DFT results

## rhombohedral Cs5AuSb2 (space group R-3m)
MACE-MPA-0 (machine-learned potential) results
bulk modulus: 15 GPa

## monoclinic TaSbO5 (space group P2/m)
MS2 results
volume: 12.2 Å³ per atom

## tetragonal ordered BaZr0.5Ti0.5O3 (space group P4/mmm), uniaxially strained by +1% along [110]
PET-MAD-S 1.6 (machine-learned potential) results
energy relative to the unstrained cell: 1.114 meV/atom
uniaxial stress, positive in tension: 2.535 GPa

## Hf2NbMoN4 (space group P3m1), -1.6% biaxial strain in the (0001) plane
LDA results
density of states within about 0.2 eV of the Fermi level: 0.427 states/eV per atom

## orthorhombic RuCS (space group Pmn21)
PBE results
longest distance from S to its first shell of neighbours: 1.774 Å

## SnMgO2, sheet, -1.5% uniaxial strain along a shortest lattice vector
PBE results
remark: doubtful
ionization potential: 3.63 eV

## L12 TaRh3 (space group Pm-3m)
PBE results
volume: 14.8 Å³ per atom
observed: volume = 14.38 Å³/atom (diffraction)

## cubic AuBiIn (space group F-43m)
PBEsol results
density: 11.10 g/cm³
mean distance to the nearest neighbour: 2.935 Å
lattice constant a: 6.779 Å
mean distance from the Bi site to its 4 nearest neighbours: 2.935 Å